Simulation summary

Within r²SCAN, ThFe (I41/amd) is found to have a maximum on-site magnetic moment of 2.36 μB, a saturation magnetisation μ_0M_s of 0.00 T, a magnitude of the spin polarization at the Fermi level of 0.00 % and an energy gain of the FM state over the most stable alternative spin configuration of -23.1 meV per magnetic atom.
Within r²SCAN, LiMn2Pd3 (C2/m) is found to have a maximum on-site magnetic moment of 4.16 μB, a saturation magnetisation μ_0M_s of 0.63 T, a magnitude of the spin polarization at the Fermi level of 17 % and an energy gain of the FM state over the most stable alternative spin configuration of -62 meV per magnetic atom.
Within r2SCAN+U, VRu2O6 (P2_1) is found to have a maximum on-site magnetic moment of 0.90 μB and a saturation magnetisation μ_0M_s of 0.00 T.
GaFeCu2S4 (I-42m) was studied in HSEsol, where its maximum on-site magnetic moment equals 3.73 μB, its saturation magnetisation μ_0M_s equals 0.00 T and its energy gain of the FM state over the most stable alternative spin configuration equals -43 meV per magnetic atom.
Ga4CrV7N4 (Pm) was studied in r²SCAN (remark: the magnetic order is undecided), where its maximum on-site magnetic moment equals 2.20 μB, its saturation magnetisation μ_0M_s equals 0.00 T and its magnitude of the spin polarization at the Fermi level equals 0.00 %.
In2FeSiSe6 (C2) was studied in r2SCAN+rVV10, where its maximum on-site magnetic moment equals 3.31 μB, its saturation magnetisation μ_0M_s equals 0.00 T and its energy gain of the FM state over the most stable alternative spin configuration equals -7 meV per magnetic atom.
Ni2ZrO4 (P1) was studied in r2SCAN+U, where its maximum on-site magnetic moment equals 1.68 μB, its saturation magnetisation μ_0M_s equals 0.20 T and its energy gain of the FM state over the most stable alternative spin configuration equals -39 meV per magnetic atom.
When CsFeO2 (Pbca) is measured, the ordered moment is 3.9 μB (for Fe, neutron powder diffraction). CsFeO2 (Pbcm) was studied in r2SCAN+U, where its maximum on-site magnetic moment equals 3.66 μB, its saturation magnetisation μ_0M_s equals 0.00 T and its energy gain of the FM state over the most stable alternative spin configuration equals -357 meV per magnetic atom.
Within HSE, Ni2SiO5 (C2/m) (remark: the magnetic order is undecided) is found to have a maximum on-site magnetic moment of 0.90 μB, a saturation magnetisation μ_0M_s of 0.27 T and an energy gain of the FM state over the most stable alternative spin configuration of 0.0 meV per magnetic atom.
Mn2Y2O5 (Pnma) was studied in r2SCAN+U, where its maximum on-site magnetic moment equals 4.14 μB, its saturation magnetisation μ_0M_s equals 0.00 T and its energy gain of the FM state over the most stable alternative spin configuration equals -43 meV per magnetic atom.
Within r2SCAN+U, V2Hf2Fe3LiO12 (R3) is found to have a maximum on-site magnetic moment of 3.95 μB and a saturation magnetisation μ_0M_s of 0.59 T.
Within HSE, La4Fe6O15 (Cm) is found to have a maximum on-site magnetic moment of 3.81 μB, a saturation magnetisation μ_0M_s of 0.00 T and an energy gain of the FM state over the most stable alternative spin configuration of -134 meV per magnetic atom.
In2FeSe3S (Pc) was studied in r2SCAN+rVV10 (remark: the magnetic order is undecided), where its maximum on-site magnetic moment equals 3.27 μB, its saturation magnetisation μ_0M_s equals 0.00 T and its magnitude of the spin polarization at the Fermi level equals 0.00 %.
Within r²SCAN, MoCrYN4 (Cmcm) is found to have a maximum on-site magnetic moment of 1.99 μB, a saturation magnetisation μ_0M_s of 0.00 T, a magnitude of the spin polarization at the Fermi level of 0.00 % and an energy gain of the FM state over the most stable alternative spin configuration of -10 meV per magnetic atom.
LiV2OF7 (P-4c2) was studied in r2SCAN+U+rVV10, where its maximum on-site magnetic moment equals 0.81 μB, its saturation magnetisation μ_0M_s equals 0.00 T and its energy gain of the FM state over the most stable alternative spin configuration equals -10 meV per magnetic atom.
Within r2SCAN+rVV10, Al2FeZnTe6 (P1) is found to have a maximum on-site magnetic moment of 3.31 μB, a saturation magnetisation μ_0M_s of 0.00 T and an energy gain of the FM state over the most stable alternative spin configuration of -96 meV per magnetic atom.
Mg2Ti3 (Cmcm) was studied in r²SCAN (remark: the magnetic order is undecided), where its maximum on-site magnetic moment equals 0.13 μB, its saturation magnetisation μ_0M_s equals 0.00 T, its magnitude of the spin polarization at the Fermi level equals 1 % and its energy gain of the FM state over the most stable alternative spin configuration equals 0.0 meV per magnetic atom.
ReFe3O8 (C2) was studied in r²SCAN, where its maximum on-site magnetic moment equals 3.68 μB, its saturation magnetisation μ_0M_s equals 0.00 T and its energy gain of the FM state over the most stable alternative spin configuration equals -158 meV per magnetic atom.
Cr8Ga3CuSe16 (P-4m2) was studied in r²SCAN, where its maximum on-site magnetic moment equals 3.09 μB, its saturation magnetisation μ_0M_s equals 0.50 T, its magnitude of the spin polarization at the Fermi level equals 77 % and its energy gain of the FM state over the most stable alternative spin configuration equals 32 meV per magnetic atom.
Sr6Ge (P-62m) was studied in r²SCAN (remark: the magnetic order is undecided), where its maximum on-site magnetic moment equals 0.13 μB, its saturation magnetisation μ_0M_s equals 0.07 T and its magnitude of the spin polarization at the Fermi level equals 39 %.
CrGe4 (P-3m1) was studied in r²SCAN, where its maximum on-site magnetic moment equals 2.40 μB, its saturation magnetisation μ_0M_s equals 0.00 T and its magnitude of the spin polarization at the Fermi level equals 0.00 %.
Within r2SCAN+U, Pt2CrTiO6 (Cmmm) (remark: the magnetic order is undecided) is found to have a maximum on-site magnetic moment of 2.40 μB, a saturation magnetisation μ_0M_s of 0.24 T, a magnitude of the spin polarization at the Fermi level of 85 % and an energy gain of the FM state over the most stable alternative spin configuration of 4 meV per magnetic atom.
Within r²SCAN, InRuO3 (R32) (remark: the magnetic order is undecided) is found to have a maximum on-site magnetic moment of 0.62 μB, a saturation magnetisation μ_0M_s of 0.00 T, a magnitude of the spin polarization at the Fermi level of 0.00 % and an energy gain of the FM state over the most stable alternative spin configuration of -1 meV per magnetic atom.
Within r²SCAN, Mn3CaGe (Pmma) is found to have a maximum on-site magnetic moment of 3.94 μB, a saturation magnetisation μ_0M_s of 0.00 T, a magnitude of the spin polarization at the Fermi level of 0.00 % and an energy gain of the FM state over the most stable alternative spin configuration of -253 meV per magnetic atom.